DFT results

Within PBE, KScTe₂ [R3̄m] is found to have a volume of 33 Å³/atom.
CdI2-type vanadium(II) chloride [P3̄m1] was studied in r²SCAN, where its volume equals 22 Å³/atom.
Sr₁₀Mn₇Re₈O₄₄ [P3̄] was studied in r2SCAN+U, where its volume equals 14 Å³/atom.
Co₂V₃O₈ [R3̄] was studied in r2SCAN+U, where its volume equals 11 Å³/atom.
Mn₂CoSnN [P4/mmm] was studied in r²SCAN, where its volume equals 13 Å³/atom.
BiOSe [C2/m] was studied in r2SCAN+D4, where its volume equals 20 Å³/atom.
Within r²SCAN, CuInGaO₄ [P2/m] is found to have a volume of 12 Å³/atom.
Within r²SCAN, lanthanum ytterbium oxide perovskite is found to have a volume of 15 Å³/atom. In the lab, LaYbO3 (Pna21) shows a volume of 14.65 Å³/atom (diffraction).